Crystal, Symmetry, Case, Functional, Result, lab value
BaLaFe2O6, "Fm-3m, cubic", -3% uniaxial strain along [111], GGA-PBEsol, total magnetic moment per atom 0.6 μB per atom, -
rock-salt thulium antimonide, -, -, GGA-PBEsol, density ρ 8.420 g/cc; avg. NN distance r_NN 3.060 Å; unit-cell parameter a 6.121 Å; Sb-site bond length averaged over the 6 nearest neighbours 3.060 Å, a = 6.083 Å (diffraction)